Measurements on unstrained CuNaSe (P4/nmm) find a volume of 19.11 Å³/atom (diffraction).
Task: estimate the TM result for CuNaSe in Cmme, orthorhombic (+2% biaxial strain in the (001) plane).
Answer: volume 23 Å^3/atom

Task: estimate the r2SCAN result for Sn3Ge12Pb in P3m1, trigonal (+0.5% uniaxial strain along [11-20]).
Answer: a 4.186 Å, unit cell dimension c 27.53 Å, theoretical density 5.683 g/cc, mean nearest-neighbour (NN) spacing 2.527 Å, minimum distance from Pb to its nearest neighbors 2.651 Å and maximum distance from Pb to its first-shell neighbors 2.703 Å

Q: What does PBEsol give for CaSrNI in P63mc, hexagonal?
A: The Voigt–Reuss–Hill shear modulus is 30.93 GPa, the E_VRH is 77.19 GPa, the total energy with respect to the R-3m structure is -1.88 meV/atom, the isotropic Poisson ratio (VRH) is 0.248 and the polycrystalline longitudinal sound velocity is 4.462 km/s.

Q: What does PBEsol give for Zn3Mg3Se2Te4 in Cm?
A: The mean bond length between the Zn site and its 4 nearest neighbours is 2.568 Å.

Task: estimate the HSE12s result for Al4MgLi in F-43m, cubic.
Answer: computed band gap 0.0 eV

Task: estimate the r²SCAN+SOC result for Ga2Pd4Mg3 in P-3m1, trigonal.
Answer: volume 15 Å^3/atom

Task: estimate the DD-r²SCANH result for C2H4N2S2 in P21/c, monoclinic (at 3 GPa).
Answer: computed smallest direct gap 3.941 eV

Task: estimate the HSE06 result for NbGe2 in I4/mmm, tetragonal (-0.75% biaxial strain in the (001) plane).
Answer: volume 16 Å^3/atom

Q: What does rev-vdW-DF2 give for CSe2 in R-3c, rhombohedral?
A: The CBM effective mass is 1.53 m0.

Task: estimate the PBEsol result for VCu7 in Fm-3m.
Answer: volume 12 Å^3/atom

Task: estimate the MACE-MPA-0 (machine-learned potential) result for Ni4V3 in I4/mmm, tetragonal.
Answer: bulk modulus B_0 187 GPa

Q: What does LDA give for Hg2Cd2SeTe3 in Cm, monoclinic (remark: doubtful: it includes the strain energy of another functional's geometry)?
A: The total energy with respect to the Amm2-ordered phase is -0.536 meV/atom.